DFT results

cesium sodium indium chloride [Fm$\bar{3}$m, No. 225] by HSE06@PBE → calculated smallest valence-to-conduction band gap at the same k-point 4.557 eV [experimental value: optical gap = 4.9 eV (powder, UV-vis absorption)]
Zr4VC5 [R-3m], +0.75% biaxial strain in the (0001) plane by PET-MAD-S 1.6 (machine-learned potential) → elastic strain energy 2.087 meV atom⁻¹, average in-plane stress (tensile positive) 3.609 GPa
K2 N2 Te1 Zn3 [P6/mmm, No. 191], at a pressure of 1 GPa by BLYP → calculated band gap 0.7 eV
Mo$_2$Ga$_3$ intermetallic [P4/m, No. 83] by PET-OMat-S (machine-learned potential) → stiffness matrix element C44 75.84 GPa
CsNaNiF$_4$ (cesium sodium nickel fluoride) [I4mm, No. 107] by vdW-DF-cx → highest spin moment of any atom 1.681 μ_B
SrMgBr$_4$ (strontium magnesium bromide) [P4/mmm, No. 123] by GGA-PBE → V/N 31 Å³ per atom
NaAgBr2 [P4/mmm] by BLYP → m$_h$* (harmonic average over directions) 0.737 m_e, Voigt–Reuss–Hill shear modulus 9.29 GPa, modulus of elasticity (Hill average) 24.85 GPa, stiffness matrix element C11 37.39 GPa, stiffness matrix element C12 22.25 GPa
InGa3N4 [P-4m2], +1.2% biaxial strain in the (001) plane by SevenNet-l3i5 (machine-learned potential) (remark: without LO-TO splitting) → highest Γ-point phonon frequency 625 cm⁻¹
fcc cadmium metal by GGA-PBE → density of electronic states g(E) within roughly 0.2 eV on either side of the Fermi level 0.385 states/eV per atom, Voigt–Reuss–Hill shear modulus 5.80 GPa, modulus of elasticity (Hill average) 16.73 GPa, stiffness matrix element C11 70.04 GPa, stiffness matrix element C12 37.19 GPa, stiffness matrix element C44 2.37 GPa [experimental value: Cd (P63/mmc): shear modulus = 24.5 GPa (293 K); Cd (hcp, P63/mmc): Young's modulus = 62.6 GPa]
TiMn$_4$Al$_8$ intermetallic [I4/mmm, No. 139] by GGA-PBE → density of electronic states g(E) within roughly 0.4 eV on either side of the Fermi level 0.733 states/eV per atom
HfSnO$_4$ (hafnium tin oxide) [Cmmm, No. 65] by LDA → formation energy from the elements -3.0 eV atom⁻¹
Pb$_2$ZnH$_6$ (lead zinc hydride) [I4/mmm, No. 139] by GGA-PBEsol → calculated band gap 0.0 eV
IrCoAl$_2$ intermetallic [P4/mmm, No. 123], under uniaxial strain of +2.4% in the [100] direction, other dimensions fixed by GGA-PBE → density of electronic states g(E) within roughly 0.2 eV on either side of the Fermi level 0.277 states/eV per atom, Fermi-surface average of v$_F$ 4.554 10⁵ m/s, spin polarization near the Fermi level 24.76 %, highest spin moment of any atom 0.335 μ_B
Sb4P3I3 [Pm], at 4 GPa by WC → calculated band gap 0.0 eV
In2Al2P3As [R3m] by GFN1-xTB (tight binding) → V/N 24 Å³ per atom
LiBiPb$_2$O$_6$ (lithium bismuth lead oxide) [R3, No. 146], -1.5% biaxial strain in (0001), no Poisson relaxation by GGA-PBEsol → calculated smallest valence-to-conduction band gap at the same k-point 1.221 eV
AlN [P63/mmc] by GW (G₀W₀@PBE) → calculated band gap 3.3 eV [experimental value: AlN (phase not stated): band gap = 6.2 eV (298 K, second group's measurement, ±0.1 eV, optical absorption)]
tetragonal platinum monosulfide by GFN1-xTB (tight binding) (remark: doubtful: it relaxed to a cell whose proportions differ from the given one's by over 8%) → V/N 19 Å³ per atom [experimental value: volume = 18.36 Å³/atom (diffraction)]
bismuth arsenide [R3m, No. 160], with the lattice vectors of BiSb by GGA-PBE (remark: without LO-TO splitting) → highest Γ-point phonon frequency 143 cm⁻¹
C1 N1 Ti1 W1 [P3m1, No. 156], under uniaxial strain of -3% in the [0001] direction, other dimensions fixed by GGA-PBE → magnetic moment 0.2 Bohr magnetons per atom
IrCo$_2$ intermetallic [Immm, No. 71], under biaxial strain of +1.5% in the (010) plane by GGA-PBE → maximum first-shell bond length around cobalt 2.666 Å, ε$_{zz}$ (z normal to the (010) plane) -1.415 %
Ca$_2$ZrSnO$_6$ (calcium zirconium tin oxide) [P4/mmm, No. 123], at a pressure of 5 GPa by GGA-PBE → unit-cell edge length a 4.062 Å, lattice parameter c 8.060 Å, density 4.821 g cm⁻³, mean nearest-neighbor separation 2.180 Å, smallest first-neighbour distance of tin 1.992 Å, maximum first-shell bond length around tin 2.031 Å
Bi2 Sb1 Te3 [P3m1, No. 156], [1$\bar{1}$00] axis strained uniaxially by -1.2% by PBE+D3(BJ) → elastic strain energy 0.736 meV atom⁻¹, longitudinal stress in uniaxial tension (+) or compression (−) -0.590 GPa
MnCuCoNi$_5$ intermetallic [Pmmm, No. 47] by SevenNet-0 (machine-learned potential) → formation energy from the elements 0.0 eV atom⁻¹
Co$_3$PtSi$_4$ (cobalt platinum silicide) [R3, No. 146] by MACE-MPA-0 (machine-learned potential) (remark: without LO-TO splitting) → highest Γ-point phonon frequency 377 cm⁻¹
W3MoS4Se4 [P3m1] by PBE+D3(BJ) → unit-cell edge length a 3.213 Å, lattice parameter c 24.88 Å, density 8.150 g cm⁻³, mean nearest-neighbor separation 2.460 Å
Ba$_2$PbTi$_3$O$_9$ (barium lead titanium oxide) [P4/mmm, No. 123], with the lattice vectors of Ba$_2$PbHf$_3$O$_9$ by GGA-PBE → calculated band gap 1.5 eV
ordered Hf$_{0.25}$Zr$_{0.75}$S$_2$ [P$\bar{4}$m2, No. 115] by vdW-DF → m$_h$* (harmonic average over directions) 0.445 m_e
ordered Cd$_{0.5}$Zn$_{0.5}$Se [R3m, No. 160] by GW (G₀W₀@PBE) → calculated band gap 1.5 eV [experimental value: Cd0.5Zn0.5Se (alloy, F-43m): band gap = 2.1 eV (experimental value quoted from Adachi's 2009 compilation)]
Ge2SbGaTe5 [P3m1] by GGA-PBEsol (remark: doubtful: it includes the strain energy of another functional's geometry) → formation energy from the elements -0.1 eV atom⁻¹
Ag$_3$Cu$_3$Sn$_2$ intermetallic [Pm, No. 6] by MACE-MPA-0 (machine-learned potential) → V/N 17 Å³ per atom
HfZrTi$_2$Si$_4$ (hafnium zirconium titanium silicide) [Pm, No. 6] by GGA-PBE → unit-cell edge length a 5.163 Å, b lattice parameter 3.718 Å, lattice parameter c 6.783 Å, density 6.095 g cm⁻³, mean nearest-neighbor separation 2.544 Å, conventional-cell β 91.07 degrees